Simulation summary

HfMoN2 (P-6m2) was studied in PBE, where its unit-cell parameter a equals 2.958 Å, its c-axis length equals 5.823 Å, its mass density equals 11.38 g/cm^3, its avg. NN distance rNN equals 2.211 Å and its shortest interatomic distance equals 2.176 Å. Within SevenNet-0 (machine-learned potential), Ga2Al6P7Sb (Cm, monoclinic) is found to have an atomic volume of 22 Å3/atom. β-SiC(110) surface (6.2 Å thick hydrogen-passivated film) was studied in PET-MAD-S 1.6 (machine-learned potential), where its excess energy per unit surface area vs. the bulk and free H2 molecules equals 0.074 J/m^2. In4Sc2O9 (Cm, monoclinic) was studied in PBEsol, where its average electron effective mass equals 0.26 m₀. Within PBEsol, TaAsP (Cm) is found to have a mass density of 9.533 g/cm^3, an avg. NN distance rNN of 2.513 Å, a unit-cell parameter a of 9.106 Å, a cell length b of 3.316 Å, a c-axis length of 13.34 Å and a lattice angle β of the conventional cell of 96.88 degrees. Within r2SCAN, CdPbSSe(11-20) surface (R3m, rhombohedral) (slab thickness = 6.1 Å) is found to have an electron affinity of 3.3 eV. GaScAl2O6 (R3) was studied in PBE, where its mass density equals 4.452 g/cm^3, its avg. NN distance rNN equals 1.928 Å, its unit-cell parameter a equals 5.032 Å, its c-axis length equals 13.50 Å, its avg. distance from Al to its 6 NNs equals 1.955 Å and its avg. distance from Sc to its 6 NNs equals 2.120 Å. Within PET-MAD-S 1.6 (machine-learned potential), CrLa2O6 (I-42m, tetragonal) is found to have an atomic volume of 16 Å3/atom. In experiments on CrLa2O6 (C2/c), the volume is 14.26 Å³/atom (diffraction). Within PBEsol, A-La2O3(0001) surface (slab thickness = 6.0 Å) is found to have an electron affinity of 1.7 eV. Measurements on La2O3 (P-3m1) find an electron affinity of 1.9 eV. W3S3TeSe2 (Cm, monoclinic) was studied in rev-vdW-DF2, where its bulk modulus K equals 53 GPa. Within PBEsol, AlCoFe2 (P4/mmm, tetragonal) is found to have a density of states within about 0.2 eV of the Fermi energy of 0.938 states/eV per atom, a mean carrier speed at the Fermi energy of 2.415 10⁵ m/s, a spin polarisation in the vicinity of the Fermi level of -60.17 % and a largest on-site spin moment of 1.942 μ_B. Within PBEsol, neutral interstitial hafnium in tetragonal HfH2 (H-rich environment, 24 atoms per supercell) is found to have a formation energy E_f of 10.7 eV. Within PBE, a neutral arsenic vacancy defect (next to 4 Al) in Al3In2As5 (Cm, monoclinic) (supercell size: 30 atoms) (remark: doubtful: the moment doesn't fit the electron count, so bands are partly filled on this k-mesh) is found to have a total spin moment per cell of 0.547 μ_B and a largest on-site spin moment of 0.062 μ_B. Within PBEsol, the (11-20) surface of In2PSb (P3m1) (8.7 Å film) is found to have an electron affinity of 3.9 eV. T′-CuLa2O4(100) surface (I4/mmm, tetragonal) (slab thickness = 5.9 Å) was studied in PBEsol (remark: doubtful), where its density of states within about 0.2 eV of the Fermi energy equals 0.226 states/eV per atom. Within revPBE+D3(BJ), tin-site antimony (site 2 of 2) in Sn3GeO8 (Immm, orthorhombic) (1 in every 6 substituted) (remark: doubtful: it includes the strain energy of another functional's geometry) is found to have a substitution energy E_sub of 1.5 eV.